Compound; Space group; System; Theory; Remark; Result; experiment
Al₃Cu₂; P3̄m1, No. 164; -; EAM (force field); -; volume per atom 16.0 Å³ per atom; -
GeC3O8; C2; -; HSE06; -; computed bandgap 6.52 eV; -
In₂GaSeS₃; P3m1, No. 156; under 4.5 GPa; PBE+D3(BJ); -; mean density of states in a window of roughly ±0.2 eV centred on E_F 0.448 states/eV per atom; -
TaTi3Si4; Pmmm; -; PET-OMAD-S (machine-learned potential); without LO-TO splitting; highest-frequency Γ mode without LO–TO splitting 394 cm-1; -
TaV2N3; P-6m2; -; PET-OMat-S (machine-learned potential); without LO-TO splitting; highest-frequency Γ mode without LO–TO splitting 642 cm-1; -
InGaS₂; -; free-standing 2D crystal; PBE0@PBE; doubtful; conduction band minimum below the vacuum level 3.78 eV; -
TiNbCo₂; Pmm2, No. 25; -; PBE; -; E_form -0.23 eV/atom; -
HfW₂TiO₈; Cmm2, No. 35; -; revPBE; -; mean density of states in a window of roughly ±0.4 eV centred on E_F 0.456 states/eV per atom; -
K2ZrWO6; P4/mmm; -2.4% biaxial strain in the (100) plane, other dimensions held; PBEsol; -; computed bandgap 0.00 eV; -
yttrium niobate (YNbO₄); P2₁/c, No. 14; -; PBE; -; volume per atom 13.3 Å³ per atom; YNbO4 (C2/c): volume 12.22 Å³/atom (diffraction)
delafossite copper indium oxide; -; +2% biaxial strain parallel to (0001), zero out-of-plane strain; PBE; doubtful; mean in-plane stress (negative in compression) 4.290 GPa; -
3R-molybdenum diselenide; -; +1.5% biaxial strain parallel to (0001), zero out-of-plane strain; GFN1-xTB (tight binding); doubtful: it relaxed to a cell whose proportions differ from the given one's by over 8%; "harmonic average of the effective mass of holes over crystal directions 1.304 m_e; energy difference ΔE with respect to the unstrained lattice 4.450 meV per atom; mean in-plane stress (negative in compression) 2.278 GPa"; MoSe2 (phase not stated): hole mass 0.75 m_e (monolayer, spin-resolved, heavier of two spin-split valence bands)
Ba₃ZrTi₂O₉; Cmm2, No. 35; (100) plane strained biaxially by +0.8%; PBEsol; -; electron effective mass m* 0.63 m_e; -
Sb₂Se₂Te; -; free-standing 2D crystal; LDA; doubtful; E_vac − E_VBM 5.51 eV; -
Sn₂Si; Imm2, No. 44; -; r2SCAN; -; computed bandgap 0.27 eV; -
In₂GaAsSb₂; P3m1, No. 156; under 1.5 GPa; PET-OMat-S+D3(BJ) (machine-learned potential); -; wavenumber of the lowest-lying optical phonon at the Brillouin zone centre (negative if imaginary) 28.22 cm-1; -